Relaxed structures from a DFT study of interstitial C in LaAlO3 (R-3c)

They can include metastable forms and reference structures, such as a clean host or a free molecule. Learned potentials proposed many of the starting structures, and made any amorphous part.

A periodic cell (Al40CLa40O120, charge -2), relaxed in r2SCAN:
201
Lattice="-2.6844 -4.6495 13.1107 8.0532 7.7492 8.7405 -13.4219 1.5498 4.3702" pbc="T T T"
O -1.27 2.156 3.226
O -2.841 0.004 3.253
La 0.004 -0.022 3.264
O 1.399 2.452 3.284
Al -2.67 1.541 4.349
Al -8.054 1.548 4.37
O -6.773 0.638 5.445
O -1.404 0.621 5.432
O -2.442 3.106 5.375
O -9.458 0.892 5.465
O -4.079 0.895 5.47
O 1.27 0.87 5.455
O -7.913 3.093 5.462
La -5.371 3.082 5.459
La 0.012 3.09 5.454
O 2.754 3.084 5.472
Al -2.685 4.612 6.529
Al -10.738 0 6.561
Al -5.374 -0.009 6.562
Al -0.002 -0.011 6.551
Al 2.633 4.647 6.574
O -3.938 3.534 7.416
O -6.654 -0.919 7.641
O -1.281 -0.897 7.644
O -5.553 1.511 7.649
La -2.677 1.527 7.63
O -0.154 1.544 7.63
O -10.887 1.56 7.637
O -9.35 3.765 7.636
O 1.298 3.782 7.603
O -6.656 3.978 7.634
O -9.32 -0.634 7.66
O -3.965 -0.646 7.669
La -8.036 1.571 7.671
O -1.312 3.983 7.668
La 5.421 6.102 7.652
O 3.87 3.936 7.76
Al -8.059 -1.55 8.745
Al -2.691 -1.548 8.743
Al -10.755 3.092 8.734
Al -5.324 3.108 8.688
Al -0.016 3.094 8.736
O -4.813 4.775 9.346
O -1.405 -2.445 9.815
O -4.099 -2.202 9.839
La -10.737 0.005 9.838
O -7.898 -0.003 9.844
La -5.375 0.038 9.834
La -0.005 0.005 9.832
O -9.46 2.206 9.817
O -4.067 2.197 9.793
O 1.276 2.192 9.807
O -6.755 2.42 9.812
La -2.632 4.648 9.823
La -8.145 4.666 9.841
La 2.679 4.652 9.84
O 3.957 6.843 9.818
O -1.381 6.859 9.816
O 6.656 7.054 9.811
O -13.265 -0.023 9.862
O -2.529 -0.011 9.854
O -1.382 2.419 9.85
O 0.155 4.642 9.851
O 1.285 7.09 9.852
Al -5.379 -3.1 10.932
Al 2.673 1.544 10.939
Al -8.049 1.56 10.933
Al -2.688 1.559 10.925
Al 0.004 6.204 10.938
Al 5.354 6.189 10.938
Al -5.287 6.282 10.874
O -6.25 4.746 11.034
O -5.384 7.897 11.921
O -3.962 -3.708 12.045
O -10.923 -1.555 12.02
La -8.05 -1.553 12.016
La -13.43 -1.546 12.018
O -5.533 -1.536 12.001
La -2.681 -1.545 12.011
O -0.141 -1.515 12
O -9.347 0.623 11.996
O -3.969 0.658 12.018
O 1.407 0.661 12.015
O -12.024 0.905 12.036
O -1.282 0.911 12.047
La -10.758 3.116 12.028
O -2.818 3.1 12.025
La -0.012 3.104 12.026
O 2.509 3.107 12.031
O -1.252 5.305 12.04
O -3.911 5.584 11.984
La 2.685 7.743 12.017
La -2.698 7.775 12.013
O -0.154 7.76 12.013
O -6.663 0.888 12.062
O -8.264 3.061 12.053
O 4.07 5.339 12.06
O 1.401 5.566 12.055
La -5.377 3.053 12.156
C -6.73 5.453 12.214
Al -10.746 -0.005 13.108
Al -5.371 -0.024 13.122
Al 0.002 0.005 13.112
Al -2.689 4.656 13.103
Al 2.673 4.657 13.128
Al -8.141 4.603 13.194
O -7.903 -3.116 14.222
La -5.373 -3.131 14.185
O -2.516 -3.114 14.209
O -9.465 -0.92 14.186
O -4.084 -0.938 14.169
O -6.774 -0.683 14.217
O -12.145 -0.631 14.216
O -1.404 -0.649 14.216
O -10.59 1.532 14.218
La -8.079 1.517 14.222
La -2.682 1.548 14.213
O 0.165 1.55 14.213
La 2.692 1.551 14.213
O -1.422 3.738 14.2
O 3.949 3.747 14.193
O -4.124 3.981 14.206
O 1.267 4.004 14.234
La -5.393 6.192 14.157
O -2.541 6.184 14.226
La -0.009 6.206 14.212
O 2.832 6.195 14.233
La 5.363 6.192 14.202
O -4.075 8.41 14.195
O -5.201 1.494 14.27
O -9.507 3.967 14.256
O -8.004 6.16 14.327
O -6.887 3.608 14.355
Al -8.055 -1.566 15.297
Al -2.688 -1.566 15.286
Al -13.41 -1.527 15.291
Al -5.39 3.075 15.348
Al -0.011 3.102 15.309
O -9.334 -2.458 16.375
O -14.663 -2.369 16.403
O -12.004 -2.18 16.399
O -6.651 -2.208 16.402
La -10.74 -0.001 16.393
O -8.218 -0.007 16.38
La -5.371 -0.023 16.392
O -2.858 -0.008 16.378
La -0.005 -0.001 16.387
O -1.284 2.18 16.365
O -9.329 2.445 16.415
O 1.384 2.45 16.431
O -3.945 2.472 16.414
La -8.061 4.648 16.4
O -5.525 4.649 16.404
O -0.185 4.647 16.397
La -2.702 4.658 16.393
La 2.682 4.651 16.403
O 5.21 4.667 16.375
O -3.932 6.864 16.434
O -6.647 7.12 16.424
O -6.598 2.147 16.465
Al -16.083 -3.077 17.469
Al -8.048 1.537 17.492
Al -2.683 1.552 17.48
Al 2.698 1.557 17.487
Al -5.369 6.197 17.486
O -1.398 0.655 18.533
La -13.415 -1.555 18.571
O -12.144 0.646 18.557
O -6.783 0.618 18.564
O 1.305 0.848 18.616
O -9.47 0.899 18.573
O -4.081 0.907 18.589
O -7.902 3.106 18.571
La -5.377 3.085 18.584
O -2.506 3.097 18.582
La 0.014 3.089 18.595
O 2.821 3.103 18.586
O -4.103 5.273 18.57
O 1.266 5.289 18.556
O -6.789 5.557 18.582
O -1.419 5.562 18.591
Al -10.734 -0.001 19.667
Al -2.689 4.646 19.669
Al -8.06 4.658 19.664
O -5.519 1.532 20.742
O -10.897 1.565 20.745
La -8.048 1.561 20.739
O -0.194 1.574 20.736
O -3.963 3.733 20.742
O -9.357 3.791 20.729
La -2.703 1.537 20.758
O 1.378 3.79 20.754
O -6.642 4.014 20.757
O -1.292 4.02 20.789
Al -5.358 3.107 21.845
Al 0.001 3.098 21.849
O -9.397 2.263 22.887
La -2.678 4.64 22.947
La -8.058 4.66 22.949
O -5.182 4.679 22.933
O -6.721 2.544 22.957

A periodic cell (Al40CLa40O120, charge -2), relaxed in r2SCAN:
201
Lattice="-2.6844 -4.6495 13.1107 8.0532 7.7492 8.7405 -13.4219 1.5498 4.3702" pbc="T T T"
O -1.338 2.239 3.226
O -2.844 0.013 3.255
La -0.008 -0.005 3.291
O 1.335 2.346 3.295
Al -8.026 1.54 4.332
Al -2.674 1.548 4.376
O -6.712 0.625 5.379
O -1.375 0.635 5.403
O -4.037 0.846 5.503
O -9.39 0.865 5.497
La -5.329 3.091 5.451
O -2.549 3.076 5.495
La 0.117 3.102 5.469
C 2.683 3.074 5.692
Al -0.011 -0.029 6.549
Al -5.355 -0.017 6.554
Al -2.686 4.642 6.56
Al 2.68 4.74 6.643
O -9.28 3.347 7.129
O -6.682 -0.897 7.597
O -1.337 -0.852 7.618
O -10.959 1.461 7.632
La -8.035 1.51 7.616
O -5.513 1.543 7.629
La -2.674 1.555 7.633
O -0.131 1.582 7.598
O -4.028 3.79 7.606
O -9.379 -0.683 7.709
O -4.004 -0.653 7.724
O 1.314 3.908 7.715
O -6.709 3.956 7.707
O -1.356 3.994 7.746
La 5.37 6.22 7.666
O 4.092 4.149 7.891
Al -2.687 -1.549 8.746
Al -10.755 2.984 8.68
Al -5.377 3.087 8.739
Al -0.003 3.113 8.76
O -9.935 4.601 8.845
O -9.399 2.145 9.713
O -1.364 -2.461 9.754
La -10.771 -0.002 9.823
La -5.366 0.001 9.827
La 0.013 0.001 9.825
O -12.136 2.214 9.791
O -4.025 2.202 9.755
O 1.323 2.204 9.776
La -2.687 4.646 9.835
O -1.367 6.848 9.768
O 4.016 6.837 9.787
O -4.046 -2.212 9.891
O -13.317 -0.084 9.9
O -7.861 -0.039 9.864
O -2.506 -0.022 9.866
O -6.697 2.39 9.907
O -1.352 2.398 9.883
O -5.207 4.626 9.871
O 0.133 4.629 9.913
La 2.674 4.645 9.855
O 1.324 7.086 9.902
O 6.69 7.053 9.869
La -8.021 4.657 9.959
Al -8.061 1.538 10.912
Al -2.687 1.542 10.923
Al 2.677 1.541 10.927
Al -5.361 6.201 10.943
Al -0.011 6.197 10.938
Al 5.378 6.187 10.945
La -2.692 -1.554 12.013
O -10.921 -1.541 12
La -8.06 -1.547 12.008
O -5.547 -1.542 12.015
O -0.187 -1.538 11.977
O -9.392 0.681 11.96
O -4.029 0.673 11.957
O 1.332 0.688 11.958
La -10.752 3.106 11.967
O -8.224 3.133 12.001
La -5.381 3.092 12.032
O -2.868 3.107 12.003
La -0.002 3.093 12.024
O 2.503 3.112 12.006
O -6.659 5.349 12.044
O -1.34 5.329 11.98
O 4.047 5.324 12.001
La -2.683 7.747 12.015
O -0.195 7.739 12.006
La 2.698 7.737 12.015
O -5.531 7.766 11.995
O -4.015 -3.758 12.071
O -12.09 0.87 12.098
O -6.718 0.894 12.108
O -1.347 0.894 12.101
O -4.004 5.546 12.092
O 1.357 5.553 12.106
Al -10.745 -0.002 13.106
Al -5.376 -0.001 13.118
Al -0.003 -0.009 13.108
Al 2.681 4.637 13.128
Al -2.687 4.65 13.115
Al -5.374 9.291 13.101
Al -8.049 4.667 13.167
O -9.4 -0.911 14.11
O -4.034 -0.88 14.147
O -6.725 3.72 14.137
O 3.991 3.723 14.149
O -1.357 3.76 14.123
O -4.042 8.392 14.12
O -7.829 -3.105 14.177
La -5.348 -3.105 14.206
O -2.562 -3.117 14.191
O -12.101 -0.694 14.244
O -1.362 -0.687 14.244
La -8.071 1.547 14.201
O -5.184 1.54 14.21
La -2.688 1.549 14.2
O 0.153 1.544 14.218
La 2.673 1.5 14.226
La -5.366 6.194 14.216
O -2.513 6.187 14.221
La 0 6.199 14.201
O 2.868 6.165 14.24
La 5.375 6.19 14.211
O -6.718 -0.665 14.273
O -10.568 1.503 14.256
O -9.4 3.955 14.286
O -4.04 3.97 14.27
O 1.318 3.973 14.264
O -7.825 6.149 14.327
Al -13.428 -1.559 15.28
Al -8.047 -1.57 15.278
Al -2.676 -1.57 15.295
Al -5.384 3.084 15.301
Al -0.014 3.115 15.294
Al -2.685 7.73 15.29
O -9.36 -2.53 16.23
O -14.76 -2.431 16.316
O -6.721 2.197 16.321
O -1.387 2.295 16.32
O -4.027 6.834 16.335
O -12.062 -2.224 16.422
O -6.692 -2.216 16.448
La -10.741 -0.013 16.379
O -8.249 -0.022 16.376
La -5.353 -0.015 16.402
O -2.804 0.006 16.402
La -0.075 0.085 16.4
La -8.073 4.635 16.413
O -5.567 4.638 16.383
La -2.697 4.648 16.403
La 2.672 4.632 16.395
O -0.173 4.661 16.375
O 5.185 4.66 16.369
O -9.402 2.432 16.477
O -4.051 2.415 16.459
O 1.328 2.431 16.461
O -6.694 7.111 16.488
Al -8.059 1.532 17.483
Al 2.671 1.529 17.487
Al -2.714 1.589 17.502
Al -5.392 6.181 17.49
Al 0 6.19 17.484
O -10.377 -1.52 18.374
La -13.438 -1.58 18.531
O -6.715 0.648 18.492
O -12.071 0.657 18.462
O -4.069 5.315 18.519
O 1.327 5.297 18.509
O -9.386 0.883 18.643
O -4.053 0.873 18.636
O -1.39 0.873 18.584
O -7.877 3.07 18.595
La -5.38 3.092 18.589
La -0.025 3.099 18.591
O 2.877 3.107 18.562
O -2.586 3.157 18.561
O -6.756 5.486 18.618
O -1.362 5.522 18.629
O 1.34 0.934 18.673
Al -10.728 -0.062 19.614
Al -8.069 4.63 19.67
Al 2.683 4.647 19.66
Al -2.706 4.661 19.666
O -10.895 1.551 20.701
O -5.558 1.562 20.74
O -9.391 3.763 20.71
O -4.03 3.779 20.712
O 1.365 3.767 20.695
La -8.097 1.518 20.761
La -2.691 1.546 20.757
O -0.175 1.617 20.782
O -6.711 3.992 20.833
O -1.337 4.002 20.822
La -5.384 6.193 20.755
Al -5.383 3.091 21.852
Al 0.007 3.109 21.861
O -9.405 2.206 22.893
La -8.057 4.634 22.94
La -2.693 4.641 22.934
O -6.725 2.409 23.002
O -5.207 4.626 22.956

A periodic cell (Al16CLa16O48, charge -2), relaxed in r2SCAN with forces of up to 0.17 eV/Å left:
81
Lattice="-5.3688 3.0997 8.7405 -5.3688 -3.0997 -8.7405 0 -6.1993 8.7405" pbc="T T T"
La -5.413 -3.156 -5.475
O -4.137 -2.308 -3.378
O -5.411 -4.649 -3.347
O -6.828 -2.334 -3.195
Al -5.395 -3.117 -2.223
O -3.947 -3.895 -1.209
O -5.446 -1.586 -1.188
La -5.354 -6.178 -1.117
O -6.636 -3.971 -1.074
La -8.049 -1.582 -1.143
La -2.745 -1.529 -1.004
O -6.975 -0.672 0.915
O -5.35 -7.678 0.966
O -8.129 -3.068 1.001
O -2.569 -3.139 1.019
La -5.334 -3.03 1.05
O -4.104 -5.346 1.052
O -1.44 -0.671 1.057
O -6.785 -5.365 1.212
C -4.233 -1.032 1.216
O -9.568 -0.815 1.246
O -4.045 0.342 1.566
Al -5.347 -6.193 2.183
Al -2.656 -1.662 2.225
Al -8.078 -1.576 2.154
O -1.165 -2.391 3.114
O -6.582 -2.349 3.11
O -3.941 -7.01 3.155
La -8.056 -4.682 3.25
O -6.624 -7.127 3.272
La -2.664 -4.716 3.263
O -8.029 -0.084 3.323
La -5.395 -0.08 3.293
O -5.372 -4.765 3.383
O -9.253 -2.463 3.366
O -3.802 -2.616 3.467
O -2.579 -0.219 3.493
Al -2.711 1.488 4.318
Al -5.363 -3.161 4.366
Al -8.066 1.504 4.368
O -8.101 -6.164 5.324
La -5.377 -6.273 5.45
O -2.723 -6.207 5.405
O -6.872 -3.763 5.367
O -1.47 -3.839 5.365
La -8.06 -1.558 5.449
O -5.373 -1.543 5.375
O -4.153 0.867 5.414
La -2.697 -1.599 5.467
O -4.192 -3.952 5.64
O -9.541 -3.907 5.615
O -6.834 0.711 5.57
Al -8.073 -4.687 6.521
Al -2.71 -4.691 6.539
Al -5.392 -0.033 6.545
O -6.629 -5.475 7.393
O -1.243 -5.44 7.511
O -3.945 -0.794 7.512
La -5.401 -3.15 7.625
O -9.301 -5.596 7.675
O -3.947 -5.522 7.71
O -8.064 -3.193 7.725
O -2.624 -3.133 7.659
O -6.625 -0.946 7.651
O -5.396 1.454 7.72
Al -5.441 -6.201 8.702
Al -8.039 -1.581 8.747
Al -2.688 -1.536 8.715
Al -5.376 3.053 8.729
O -5.768 -4.472 9.563
La -2.485 -4.516 9.727
O -4.119 -2.289 9.734
La -8.104 -4.675 9.825
La -5.387 -0.061 9.809
O -6.805 -2.28 9.99
Al -5.385 -3.157 10.883
O -3.945 -3.886 11.881
O -6.629 -3.98 12.084
O -5.307 -1.645 12.084
Al -5.364 -0.049 13.095
La -5.38 -3.147 14.166

A periodic cell (Al16CLa16O48, charge -1, atomic moments summing to 0.7 μB), relaxed in r2SCAN with forces of up to 0.20 eV/Å left:
81
Lattice="-5.3688 3.0997 8.7405 -5.3688 -3.0997 -8.7405 0 -6.1993 8.7405" pbc="T T T"
La -5.393 -3.061 -5.514
Al -5.385 -6.147 -4.386
O -4.098 -2.246 -3.359
O -6.788 -2.393 -3.256
O -5.318 -4.651 -3.209
Al -5.363 -3.05 -2.195
La -2.695 -1.479 -1.198
O -5.383 -1.439 -1.186
La -5.338 -6.114 -1.126
O -3.94 -3.71 -1.118
La -8.049 -1.498 -1.095
O -6.624 -3.83 -1.004
Al -8.028 -4.625 -0.009
Al -2.705 -4.621 0.028
O -1.625 -1.731 0.836
O -4.125 -5.525 0.886
O -9.444 -0.885 1.049
O -6.79 -0.734 0.975
C -1.373 -0.403 1.03
O -5.231 -7.738 1.15
O -6.782 -5.509 1.095
La -5.373 -3.084 1.086
O -4.119 -0.897 1.147
O -8.008 -3.147 1.193
O -3.039 -3.402 1.415
Al -5.351 -6.181 2.15
Al -8.046 -1.505 2.175
Al -2.775 -1.608 2.278
O -5.391 -4.558 3.162
O -8.105 0.099 3.178
O -6.633 -6.976 3.348
O -3.949 -6.808 3.281
La -8.043 -4.626 3.273
La -2.693 -4.645 3.316
O -6.627 -2.147 3.271
O -1.273 -2.149 3.271
La -5.351 0.035 3.294
O -2.841 0.043 3.32
O -9.31 -2.304 3.36
O -3.981 -2.277 3.498
Al -8.068 -7.727 4.382
Al -2.685 -7.718 4.35
Al -5.384 -3.068 4.391
O -6.816 -3.844 5.312
O -1.487 -3.758 5.295
O -4.124 0.839 5.404
O -7.999 -6.217 5.531
La -5.382 -6.172 5.452
O -2.623 -6.205 5.522
O -9.491 -3.955 5.475
O -4.16 -3.998 5.512
La -8.061 -1.512 5.454
La -2.689 -1.482 5.462
O -6.807 0.667 5.464
O -5.382 -1.583 5.613
Al -8.021 -4.596 6.535
Al -2.66 -4.577 6.538
Al -5.382 0.066 6.589
O -1.096 -5.118 7.428
O -8.019 -2.969 7.507
O -2.721 -2.977 7.543
O -5.375 1.725 7.489
O -6.559 -5.238 7.605
O -9.197 -5.369 7.739
La -5.36 -3.055 7.658
O -3.941 -0.591 7.661
O -3.865 -5.414 7.764
O -6.634 -0.7 7.814
Al -10.655 -6.044 8.613
Al -5.338 -6.169 8.748
O -4.093 -2.309 9.731
La -8.052 -4.61 9.836
O -6.778 -2.438 9.837
O -5.319 -4.692 9.925
La -2.681 -4.614 9.872
La -5.232 -0.065 9.855
Al -5.367 -3.086 10.923
O -5.393 -1.469 11.935
O -3.946 -3.709 12.017
O -6.623 -3.866 12.101
La -5.351 -3.054 14.167

A periodic cell (Al16CLa16O48, charge -1, atomic moments summing to 0.7 μB), relaxed in r2SCAN with forces of up to 0.17 eV/Å left:
81
Lattice="-5.3688 3.0997 8.7405 -5.3688 -3.0997 -8.7405 0 -6.1993 8.7405" pbc="T T T"
La -5.371 -3.127 -5.488
O -6.626 -2.401 -3.445
O -5.225 -4.658 -3.335
O -3.939 -2.31 -3.171
Al -5.388 -3.162 -2.228
O -6.83 -4.003 -1.271
La -5.365 -6.231 -1.099
O -5.531 -1.71 -1.096
La -8.07 -1.584 -1.115
La -2.676 -1.598 -1.135
O -4.129 -3.954 -1.029
Al -5.353 -0.148 -0.175
Al -2.693 -4.662 -0.001
O -3.915 -0.825 0.879
O -5.323 -7.75 1.018
O -6.632 -5.436 0.961
O -7.952 -3.111 1.034
O -2.632 -3.069 1.035
O -9.293 -0.767 0.979
La -5.387 -3.131 1.064
O -3.962 -5.427 1.187
O -6.592 -0.829 1.211
O -1.242 -0.775 1.218
Al -5.385 -6.235 2.152
Al -8.057 -1.586 2.16
Al -2.722 -1.545 2.155
O -6.813 -7.035 3.123
O -9.504 -2.373 3.124
O -4.16 -2.364 3.117
La -2.704 -4.663 3.234
O -4.136 -7.047 3.329
La -8.051 -4.689 3.288
O -5.471 -4.705 3.278
O -8.142 -0.064 3.308
O -2.86 -0.004 3.276
O -6.822 -2.38 3.385
O -1.475 -2.307 3.386
La -5.431 -0.151 3.373
Al -8.048 1.536 4.331
Al -5.38 -3.154 4.361
Al -0.021 -3.103 4.368
Al -2.71 1.551 4.372
O -2.536 -6.164 5.313
O -3.934 -3.874 5.322
La -5.394 -6.261 5.381
O -9.297 -3.894 5.354
O -5.282 -1.568 5.434
La -2.704 -1.577 5.442
O -6.634 0.765 5.373
O -7.842 -6.258 5.498
La -8.068 -1.592 5.454
O -6.628 -3.885 5.569
O -1.26 -3.815 5.624
O -3.942 0.75 5.593
Al -8.042 -4.716 6.54
Al -2.707 -4.703 6.501
Al -5.372 -0.033 6.563
O -4.085 -5.705 7.289
O -9.507 -5.464 7.509
O -6.821 -0.824 7.502
La -5.403 -3.109 7.633
O -6.855 -5.587 7.671
O -1.445 -5.513 7.7
O -8.108 -3.168 7.681
O -2.844 -3.218 7.695
O -5.458 1.482 7.686
O -4.146 -0.845 7.75
Al -2.718 -1.603 8.733
Al -5.364 3.065 8.726
C -5.425 -4.634 9.464
La -8.018 -4.675 9.796
La -2.627 -4.716 9.761
O -6.651 -2.17 9.812
La -5.395 -0.026 9.828
O -3.964 -2.298 9.997
O -4.781 -4.708 10.661
Al -5.382 -3.012 11.035
O -6.821 -3.908 11.855
O -5.564 -1.504 12.061
O -4.061 -3.542 12.433
La -5.404 -3.102 14.238

A periodic cell (Al16CLa16O48, charge -1, atomic moments summing to 0.7 μB), relaxed in r2SCAN with forces of up to 0.14 eV/Å left:
81
Lattice="-5.3688 3.0997 8.7405 -5.3688 -3.0997 -8.7405 0 -6.1993 8.7405" pbc="T T T"
La -5.381 -3.099 -5.451
Al -2.842 -1.669 -4.244
O -5.17 -4.657 -3.278
O -6.759 -2.454 -3.271
O -4.105 -2.195 -3.076
Al -5.364 -3.125 -2.136
La -5.355 -6.214 -1.107
O -6.625 -4.055 -1.142
La -8.029 -1.572 -1.097
La -2.652 -1.573 -1.058
O -3.965 -3.807 -1.002
O -5.575 -1.601 -0.987
Al -7.989 -4.64 -0.034
Al -10.72 -0.015 0.004
Al -5.335 -0.003 0.032
O -7.82 -3.052 1.04
O -5.202 -7.74 1.056
O -6.703 -5.527 1.064
La -5.316 -3.121 1.138
O -2.466 -3.109 1.089
O -9.408 -0.866 1.075
O -4.044 -0.917 1.084
O -1.357 -0.661 1.13
O -3.99 -5.357 1.204
O -6.742 -0.565 1.206
Al -5.357 -6.227 2.222
Al -2.655 -1.578 2.201
Al -8.027 -1.531 2.218
O -6.646 -7.165 3.217
O -9.283 -2.479 3.223
O -3.916 -2.518 3.248
La -2.568 -4.78 3.269
O -5.526 -4.664 3.291
La -7.996 -4.607 3.274
O -6.612 -2.216 3.3
O -1.258 -2.175 3.321
La -5.324 0.015 3.307
O -2.837 -0.032 3.3
O -4.206 -6.935 3.492
O -8.365 -0.16 3.481
Al -8.017 -7.736 4.35
Al -10.679 -3.09 4.338
Al -5.314 -3.118 4.364
O -2.509 -6.236 5.434
O -9.391 -3.982 5.43
O -4.036 -4.007 5.449
O -5.157 -1.551 5.439
La -2.651 -1.585 5.435
O -7.854 -6.197 5.464
La -5.361 -6.197 5.479
O -6.708 -3.757 5.506
O -1.334 -3.799 5.453
La -8.025 -1.599 5.473
O -6.837 0.584 5.523
O -4.079 0.928 5.45
Al -8.016 -4.655 6.53
Al -2.652 -4.695 6.535
Al -5.351 -0.013 6.546
O -9.312 -5.561 7.617
O -3.951 -5.619 7.589
La -5.31 -3.109 7.644
O -2.78 -3.142 7.637
O -6.602 -0.946 7.636
O -3.905 -0.649 7.607
O -6.637 -5.315 7.678
O -1.266 -5.347 7.655
O -8.195 -3.125 7.659
O -5.488 1.525 7.667
Al -7.995 -1.574 8.766
La -8.09 -4.678 9.662
La -2.625 -4.663 9.84
O -5.086 -4.604 9.765
O -6.683 -2.453 9.794
O -3.995 -2.134 9.756
La -5.319 0.026 9.838
Al -5.158 -2.977 10.844
O -7.346 -4.222 11.76
O -3.71 -3.638 11.908
O -5.391 -1.378 11.87
C -6.12 -3.883 12.206
La -5.303 -3.099 14.27

A periodic cell (Al40CLa40O120, charge +1, atomic moments summing to 0.8 μB), relaxed in r2SCAN:
201
Lattice="-2.6844 -4.6495 13.1107 8.0532 7.7492 8.7405 -13.4219 1.5498 4.3702" pbc="T T T"
La -5.351 0.043 3.235
La 0.045 0.039 3.23
O 1.427 2.424 3.241
O -2.812 -0.009 3.297
O -1.248 2.18 3.267
Al -8.07 1.566 4.359
Al -2.691 1.584 4.36
La -2.395 -1.548 5.28
O -9.508 0.931 5.445
O -4.172 1.044 5.445
O -2.521 3.145 5.417
La 0.01 3.105 5.449
O 2.813 3.107 5.443
La -5.386 3.186 5.439
O -6.862 0.712 5.489
O -1.42 0.704 5.492
O 1.257 0.916 5.451
Al -5.503 0.227 6.542
Al 0.022 0.011 6.559
Al 2.688 4.636 6.558
O -4.015 -0.657 7.413
O -6.635 -0.869 7.646
O -1.26 -0.931 7.639
O -9.305 -0.674 7.607
La -2.651 1.6 7.618
O -3.933 3.733 7.637
O -6.623 3.984 7.609
O -1.249 3.966 7.621
O 4.11 3.978 7.631
La 5.375 6.188 7.644
O -10.862 1.527 7.674
O -0.131 1.527 7.669
La -8.107 1.57 7.672
O -5.519 1.573 7.711
O -9.317 3.733 7.654
O 1.429 3.735 7.653
O 2.552 6.184 7.666
Al -8.048 -1.541 8.736
Al -10.741 3.102 8.745
Al -5.372 3.12 8.743
Al 0.013 3.094 8.739
Al -2.623 -1.62 8.765
O -2.639 0.033 9.687
O -4.127 -2.177 9.775
O -13.281 0.014 9.786
La -10.729 -0.009 9.836
O -7.928 0.014 9.817
La -0.001 -0.008 9.818
O 1.254 2.192 9.84
O -6.809 2.483 9.834
O -1.43 2.462 9.816
La -8.052 4.641 9.839
La 2.695 4.647 9.826
O -5.227 4.673 9.799
La -2.683 4.654 9.831
O 0.163 4.658 9.834
O 1.265 7.113 9.836
O 6.613 7.134 9.811
O -1.415 -2.372 9.945
La -5.39 0.004 9.853
O -9.483 2.209 9.858
O -4.122 2.239 9.869
O -1.416 6.867 9.866
O 3.934 6.856 9.865
Al -5.363 -3.101 10.948
Al -2.698 1.54 10.893
Al -8.054 1.551 10.929
Al -5.361 6.191 10.925
Al 0.017 6.203 10.943
Al 5.37 6.198 10.892
O -1.266 0.822 11.921
O -3.916 -3.752 11.967
O -10.857 -1.573 12.038
La -8.058 -1.553 12.016
O -5.494 -1.564 12.031
La -2.673 -1.548 12.03
O -9.303 0.629 12.025
O -3.936 0.623 12.003
O 1.426 0.623 12.009
O -11.988 0.88 11.979
O -6.612 0.888 11.973
La -10.73 3.096 12.019
O -8.194 3.078 12.044
La -5.358 3.1 12.01
O -2.789 3.063 12.046
La -0.02 3.076 11.998
O 2.508 3.083 11.997
O -6.622 5.271 12.016
O -1.239 5.275 12.022
O 4.125 5.279 12.034
O -3.93 5.518 11.981
O -5.5 7.718 12.05
La -2.675 7.741 12.016
O -0.132 7.736 12.044
O -0.095 -1.594 12.087
O 1.469 5.587 12.064
Al -10.736 -0.005 13.106
Al -5.367 0.001 13.101
Al 0.001 -0.003 13.1
Al -8.05 4.644 13.11
Al -2.676 4.644 13.104
Al 2.707 4.573 13.079
O 0.1 1.592 14.12
O -7.921 -3.09 14.188
La -5.362 -3.087 14.201
O -2.543 -3.077 14.167
O -9.486 -0.891 14.23
O -4.114 -0.88 14.226
O -12.168 -0.629 14.192
O -6.806 -0.624 14.173
O -1.433 -0.62 14.193
La 2.69 1.525 14.19
O -10.6 1.56 14.174
La -8.055 1.554 14.195
O -5.229 1.564 14.169
La -2.689 1.553 14.194
O 3.955 3.671 14.151
O -6.788 3.759 14.218
O -1.418 3.789 14.236
O -9.477 4.013 14.201
O -4.098 4.006 14.188
O 1.292 4.033 14.22
O -7.915 6.214 14.173
La -5.362 6.188 14.189
O -2.545 6.22 14.163
La -0.023 6.19 14.21
O 2.873 6.384 14.241
O -4.132 8.409 14.248
Al -13.412 -1.55 15.306
Al -8.05 -1.536 15.283
Al -2.683 -1.542 15.29
Al -10.743 3.093 15.282
Al -5.361 3.096 15.285
Al -0.019 3.079 15.275
C 3.707 6.006 15.316
Al -2.685 7.743 15.288
O -11.979 -2.229 16.327
O -6.603 -2.189 16.326
O -6.583 7.074 16.314
O -14.659 -2.49 16.398
O -9.298 -2.454 16.396
La -10.743 0.001 16.375
O -8.181 -0.002 16.401
La -5.36 0.014 16.377
O -2.82 -0.025 16.416
La 0.005 -0.002 16.387
O -6.63 2.195 16.38
O -1.277 2.178 16.369
O 1.371 2.305 16.35
O -9.318 2.444 16.363
O -3.943 2.422 16.355
La -8.038 4.623 16.384
O -5.475 4.624 16.391
La -2.669 4.628 16.386
O -0.103 4.607 16.424
O -3.911 6.813 16.39
O 5.412 4.529 16.535
La 2.534 4.416 16.564
Al -2.686 1.545 17.475
Al 2.687 1.478 17.5
Al -8.051 1.563 17.472
Al -5.309 6.162 17.45
O -10.64 -1.507 18.531
O -2.537 3.112 18.546
O -6.75 5.526 18.545
La -13.409 -1.535 18.565
O -12.169 0.706 18.629
O -6.782 0.68 18.591
O -1.414 0.67 18.593
O -9.474 0.91 18.562
O -4.095 0.926 18.58
O 1.266 0.884 18.585
O -7.916 3.098 18.555
La -5.377 3.095 18.575
La -0.039 3.062 18.611
O 2.803 3.063 18.595
O -4.093 5.307 18.598
O 1.252 5.302 18.616
O -1.421 5.563 18.561
Al -10.739 0.003 19.669
Al -5.355 0.007 19.66
Al -2.677 4.645 19.663
Al -8.057 4.65 19.666
O -6.613 3.903 20.695
O -1.245 3.979 20.727
O -10.849 1.501 20.802
O -5.475 1.507 20.798
La -2.687 1.539 20.766
La -8.039 1.559 20.754
O -9.34 3.732 20.768
O -3.93 3.727 20.762
O 1.44 3.732 20.782
La -5.366 6.157 20.757
Al -5.36 3.084 21.846
Al 0.005 3.097 21.853
O -6.784 2.46 22.945
La -8.026 4.631 22.945
La -2.687 4.649 22.937
O -5.258 4.68 22.891
O -9.466 2.202 22.974
Al -8.049 4.645 26.211
